At the PBEsol level, In5AlP4As2 in Cm, No. 8 shows a computed electronic band gap of 0.60 eV.
Experiment gives unstrained GaAs0.5Sb0.5 (alloy, F-43m) a band gap of 0.81 eV. At the r2SCAN level, CuAu-ordered Ga2AsSb (-0.5% [001] uniaxial strain) (remark: doubtful: so small a gap may close between the k-points) shows a computed electronic band gap of 0.02 eV.
At the PBEsol level, Al3V3N8 in P-6, No. 174 (+0.8% [1-100] uniaxial strain) shows a computed electronic band gap of 0.00 eV.
According to PBE, Al4P3As in Cm (+3.6% biaxial strain in the (001) plane) has a computed electronic band gap of 1.21 eV.
At the PBE0@PBE level, MgZn3SSe3 in Pm, No. 6 (-2% equibiaxial strain in (001)) shows a computed electronic band gap of 3.37 eV.
Measurements on Cs2PtCl6 (Fm-3m) find an optical gap of 2.16 eV (powder). At the HSE06@PBE level, vacancy-ordered double perovskite Cs2PtCl6 shows a computed electronic band gap of 3.41 eV.
According to PBE, Ge5SiN8 in F-43m, No. 216 (+1.5% strain along [001], no Poisson relaxation) has a computed electronic band gap of 1.79 eV.
At the HSE06@PBE level, BeS3 in P-421m, No. 113 shows a computed electronic band gap of 2.73 eV.
According to PBEsol, Ti3IrSi4 in Pm, No. 6 (+1% equibiaxial strain in (001)) has a computed electronic band gap of 0.00 eV.
Experiment gives GaP (wurtzite, P63mc) a band gap of 2.13 eV (nanostructure, 4 K). According to r2SCAN, wurtzite GaP in P63mc, No. 186 (+3% equibiaxial strain in (11-20)) has a computed electronic band gap of 1.45 eV.
According to HSE06@PBE, GaAlN2 in P3m1, No. 156 (+2% strain along [0001], no Poisson relaxation) has a computed electronic band gap of 3.85 eV.
According to optB86b-vdW, InAl2P3 in P3m1, No. 156 has a computed electronic band gap of 1.39 eV.